Calculated properties

At the DFT (PBEsol) level, zinc-blende boron monophosphide shows a κl,avg (300 K) of 504.2 W m⁻¹ K⁻¹ and a directionally averaged lattice thermal conductivity at 300 K without isotope scattering of 565.7 W m⁻¹ K⁻¹. Measurements on it find a thermal conductivity of 350 W/(m K) (300 K).
According to PET-OMAD-S (machine-learned potential), tetragonal BAlN2 (P-4m2) has a κl,avg (300 K) of 109.8 W m⁻¹ K⁻¹, a κph(300 K) perpendicular to the c axis of 120.2 W m⁻¹ K⁻¹, a c-axis κ_lat at 300 K of 89.04 W m⁻¹ K⁻¹ and a directionally averaged lattice thermal conductivity at 300 K without isotope scattering of 112.4 W m⁻¹ K⁻¹.
At the PET-OMat-S (machine-learned potential) level, inverse perovskite barium lithium fluoride (at p = 8 GPa) shows a κl,avg (300 K) of 4.436 W m⁻¹ K⁻¹ and a directionally averaged lattice thermal conductivity at 300 K without isotope scattering of 4.463 W m⁻¹ K⁻¹.
According to PET-OMat-S+D3(BJ) (machine-learned potential), zinc-blende gallium monoarsenide (F-43m) (under +1.5% shear between [110] and [001]) has a κl,avg (300 K) of 35.46 W m⁻¹ K⁻¹ and a directionally averaged lattice thermal conductivity at 300 K without isotope scattering of 36.18 W m⁻¹ K⁻¹. When GaAs (F-43m) is measured, the thermal conductivity is 0.45 W/(cm K) (n-type).
According to PET-OMat-S+D3(BJ) (machine-learned potential), CdCl2-type cadmium dibromide (R-3m) (-1.2% isotropic strain within the (0001) plane) has a κl,avg (300 K) of 1.947 W m⁻¹ K⁻¹, a κph(300 K) perpendicular to the c axis of 2.554 W m⁻¹ K⁻¹, a c-axis κ_lat at 300 K of 0.734 W m⁻¹ K⁻¹ and a directionally averaged lattice thermal conductivity at 300 K without isotope scattering of 1.954 W m⁻¹ K⁻¹.
According to PET-MAD-S 1.6+D3(BJ) (machine-learned potential), stishovite (silicon(IV) oxide) (P42/mnm) has a κl,avg (300 K) of 78.88 W m⁻¹ K⁻¹, a κph(300 K) perpendicular to the c axis of 64.58 W m⁻¹ K⁻¹, a c-axis κ_lat at 300 K of 107.5 W m⁻¹ K⁻¹ and a directionally averaged lattice thermal conductivity at 300 K without isotope scattering of 80.58 W m⁻¹ K⁻¹. Experiment gives SiO2 (P42/mnm) a thermal conductivity of 80 W/(m K) (single crystal, 295 K, time-domain thermoreflectance).
At the PET-MAD-S 1.6 (machine-learned potential) level, zinc-blende ZnSe (F-43m) (+0.75% isotropic strain within the (001) plane) shows a κl,avg (300 K) of 20.57 W m⁻¹ K⁻¹, a κph(300 K) perpendicular to the c axis of 20.46 W m⁻¹ K⁻¹, a c-axis κ_lat at 300 K of 20.81 W m⁻¹ K⁻¹ and a directionally averaged lattice thermal conductivity at 300 K without isotope scattering of 21.94 W m⁻¹ K⁻¹. Measurements on unstrained ZnSe (F-43m) find a thermal conductivity of 0.19 W/(cm K) (300 K, lattice part) and a thermal conductivity of 18 W/(m K) (polycrystal, CVD). Measurements on unstrained ZnSe (sphalerite, F-43m) find a thermal conductivity of 19 W/(m K).
According to PET-OMAD-S (machine-learned potential), 2H delafossite silver aluminium oxide has a κl,avg (300 K) of 39.16 W m⁻¹ K⁻¹, a κph(300 K) perpendicular to the c axis of 42.20 W m⁻¹ K⁻¹, a c-axis κ_lat at 300 K of 33.06 W m⁻¹ K⁻¹ and a directionally averaged lattice thermal conductivity at 300 K without isotope scattering of 39.61 W m⁻¹ K⁻¹.
According to PET-OMAD-S+D3(BJ) (machine-learned potential), 2H-aluminium nitride has a κl,avg (300 K) of 332.9 W m⁻¹ K⁻¹, a κph(300 K) perpendicular to the c axis of 346.2 W m⁻¹ K⁻¹, a c-axis κ_lat at 300 K of 306.5 W m⁻¹ K⁻¹ and a directionally averaged lattice thermal conductivity at 300 K without isotope scattering of 333.4 W m⁻¹ K⁻¹. Experiment gives it a thermal conductivity of 180 W/(m K) (ceramic, sintered) and a thermal conductivity of 2.85 W/(cm K) (wurtzite, 300 K, highest measured value).
At the PET-OMat-S (machine-learned potential) level, tetragonal LiBGeO4 (I-4) shows a κl,avg (300 K) of 17.31 W m⁻¹ K⁻¹, a κph(300 K) perpendicular to the c axis of 17.03 W m⁻¹ K⁻¹, a c-axis κ_lat at 300 K of 17.86 W m⁻¹ K⁻¹ and a directionally averaged lattice thermal conductivity at 300 K without isotope scattering of 17.99 W m⁻¹ K⁻¹.
According to DFT (PBEsol), tetragonal ordered Hf0.5Zr0.5SiO4 (I-4m2) has a κl,avg (300 K) of 16.54 W m⁻¹ K⁻¹, a κph(300 K) perpendicular to the c axis of 16.06 W m⁻¹ K⁻¹, a c-axis κ_lat at 300 K of 17.50 W m⁻¹ K⁻¹ and a directionally averaged lattice thermal conductivity at 300 K without isotope scattering of 16.68 W m⁻¹ K⁻¹.
At the DFT (PBEsol) level, zinc-blende AlP (F-43m) shows a κl,avg (300 K) of 84.22 W m⁻¹ K⁻¹ and a directionally averaged lattice thermal conductivity at 300 K without isotope scattering of 84.22 W m⁻¹ K⁻¹. In experiments on it, the thermal conductivity is 0.9 W/(cm K) (zincblende).
According to PET-OMAD-S (machine-learned potential), Al2AsP (P-4m2) (2 + 2 superlattice) has a κl,avg (300 K) of 36.55 W m⁻¹ K⁻¹, a κph(300 K) perpendicular to the c axis of 41.37 W m⁻¹ K⁻¹, a c-axis κ_lat at 300 K of 26.93 W m⁻¹ K⁻¹ and a directionally averaged lattice thermal conductivity at 300 K without isotope scattering of 36.55 W m⁻¹ K⁻¹.
According to DFT (PBEsol), cubic dilithium oxide (Fm-3m) (+2% isotropic strain within the (001) plane) (remark: doubtful) has a κl,avg (300 K) of 14.35 W m⁻¹ K⁻¹, a κph(300 K) perpendicular to the c axis of 14.60 W m⁻¹ K⁻¹, a c-axis κ_lat at 300 K of 13.84 W m⁻¹ K⁻¹ and a directionally averaged lattice thermal conductivity at 300 K without isotope scattering of 14.65 W m⁻¹ K⁻¹.
According to PET-OMAD-S+D3(BJ) (machine-learned potential), fluorite cadmium difluoride (Fm-3m) (at p = 9 GPa) has a κl,avg (300 K) of 9.255 W m⁻¹ K⁻¹ and a directionally averaged lattice thermal conductivity at 300 K without isotope scattering of 9.322 W m⁻¹ K⁻¹. As measured, CdF2 (Fm-3m) at ambient pressure has a thermal conductivity of 4.4 W/(m K) (300 K, steady-state longitudinal heat flow).
At the DFT (PBEsol) level, MgZnO2 (R-3m) (-0.75% biaxial strain in the (11-20) plane) (remark: doubtful) shows a κl,avg (300 K) of 11.53 W m⁻¹ K⁻¹, a c-axis κ_lat at 300 K of 9.625 W m⁻¹ K⁻¹ and a directionally averaged lattice thermal conductivity at 300 K without isotope scattering of 11.85 W m⁻¹ K⁻¹.